We ran PBEsol on Ti3Rh2Ag (P4/mmm) and found that its ρ0λ averaged over transport directions is 7.691 10⁻¹⁶ Ω m², its basal-plane resistivity scaling figure of merit (ρ0λ) is 7.111 10⁻¹⁶ Ω m², its ρλ figure of merit for c-axis transport is 9.192 10⁻¹⁶ Ω m², its isotropic Poisson ratio (VRH) is 0.377, its polycrystalline longitudinal elastic wave velocity vl is 5.172 km s⁻¹ and its shear sound speed (polycrystalline) is 2.296 km s⁻¹.
We ran PET-OMAD-S (machine-learned potential) on ZnAl2SnN4 (I-4) and found that its shear modulus (VRH average) is 84.40 GPa, its Hill-averaged Young's modulus is 217.0 GPa, its single-crystal elastic constant C11 is 235.3 GPa, its single-crystal elastic constant C12 is 138.8 GPa, its single-crystal elastic constant C13 is 134.1 GPa and its single-crystal elastic constant C33 is 231.1 GPa.
We ran r2SCAN on La2PdCu (P4/mmm) (remark: without LO-TO splitting) and found that its maximum zone-center phonon frequency (no LO-TO splitting) is 115 cm^-1.
We ran r2SCAN on RhNiSi4 (R-3m) (remark: without LO-TO splitting) and found that its maximum zone-center phonon frequency (no LO-TO splitting) is 384 cm^-1.
We ran SevenNet-0 (machine-learned potential) on Pb2BO3Br (P321) and found that its bulk elastic modulus is 28 GPa.
We ran MACE-MPA-0+D3(BJ) (machine-learned potential) on AcAgOTe (P4/nmm) (remark: without LO-TO splitting) and found that its maximum zone-center phonon frequency (no LO-TO splitting) is 437 cm^-1.
When Ta2V3 (Fmmm) (at 4 GPa) is calculated with rev-vdW-DF2, the DOS within ~0.2 eV of EF is 1.355 states/eV per atom.
When ReInAl2 (I4/mmm) is calculated with WC, the DOS within ~0.2 eV of EF is 0.463 states/eV per atom and the ⟨vF⟩ is 3.753 10⁵ m/s.
When AgCdScSe3 (Cm) is calculated with LDA, the mean atomic volume is 26.5 Å³/atom.
When Ga4Al3N5P2 (Cm) is calculated with r2SCAN, the enthalpy of formation is -0.68 eV/atom.
We ran PBEsol on RbCs4AuP2 (R-3m) and found that its bulk elastic modulus is 18 GPa.
When LaPdSi (I41md) is calculated with PBEsol, the mean atomic volume is 21.7 Å³/atom.
We ran r2SCAN+D3(BJ) on CsNO2 (Imm2) (remark: doubtful) and found that its average electron effective mass is 3.83 m_e.
When unstrained Sr4Ti3O10 (I4/mmm) is measured, the electronic permittivity is 4.7 (powder, infrared reflectivity fit). We ran PBEsol on Sr4Ti3O10 (I4/mmm) (-0.8% isotropic strain within the (110) plane) and found that its lowest Γ-point phonon frequency excluding acoustic modes (imaginary reported as negative) is 43.96 cm^-1, its average high-frequency dielectric constant is 5.655 and its n∞ (orientational average) is 2.378.
Measurements on unstrained MgWO4 (wolframite, P2/c) find a highest zone-centre phonon of 916.8 cm⁻¹ (single crystal, Raman scattering). We ran r2SCAN on wolframite-type magnesium wolframate (+1.6% isotropic strain within the (001) plane) (remark: without LO-TO splitting) and found that its maximum zone-center phonon frequency (no LO-TO splitting) is 907 cm^-1.
We ran PET-OMAD-S (machine-learned potential) on Mo2PtNi (Pmmm) (remark: without LO-TO splitting) and found that its maximum zone-center phonon frequency (no LO-TO splitting) is 229 cm^-1.
We ran PBEsol on CdZnS2 (R3m) (-1.6% uniaxial strain along [0001]) and found that its ΔE vs. the undeformed cell is 1.772 meV/atom and its applied uniaxial stress (σ > 0 for tension) is -1.486 GPa.
We ran PBEsol on Ge3Si2C (P3m1) (-1% isotropic strain within the (10-10) plane) and found that its DOS within ~0.2 eV of EF is 0.089 states/eV per atom, its ΔE vs. the undeformed cell is 2.263 meV/atom and its mean biaxial stress (tension positive) is -2.048 GPa.
We ran LDA on ScRh2CuB (P4/mmm) and found that its DOS within ~0.2 eV of EF is 0.326 states/eV per atom.
When ordered In0.2Ga0.6Al0.2N (R3m) (+1.6% isotropic strain within the (0001) plane) is calculated with r2SCAN, the ΔE vs. the undeformed cell is 7.509 meV/atom and the mean biaxial stress (tension positive) is 6.112 GPa.
When MgHg2S3 (Cc) (+2.4% [010] uniaxial strain) is calculated with PBEsol (remark: without LO-TO splitting), the maximum zone-center phonon frequency (no LO-TO splitting) is 338 cm^-1.
When Rb3CuI2 (Immm) (+1.5% isotropic strain within the (001) plane) is calculated with SG4, the lowest Γ-point phonon frequency excluding acoustic modes (imaginary reported as negative) is 34.40 cm^-1.
We ran CHGNet 0.3.0 (machine-learned potential) on Na3MnH6 (R-3) (-3.6% biaxial strain parallel to (11-20), zero out-of-plane strain) and found that its ΔE vs. the undeformed cell is 6.264 meV/atom and its mean biaxial stress (tension positive) is -2.943 GPa.
When Ga4AlAs2N3 (P1) is calculated with PBEsol, the shear modulus (VRH average) is 68.59 GPa, the Hill-averaged Young's modulus is 173.6 GPa, the frequency of the highest optical mode at Γ in the computed cell is 602.3 cm^-1, the enthalpy of mixing ΔH_mix from the I-4 end members Ga4AlN5 and Ga4AlAs5 is 187.0 meV/atom, the isotropic Poisson ratio (VRH) is 0.265 and the empirically predicted hardness HV is 10.36 GPa.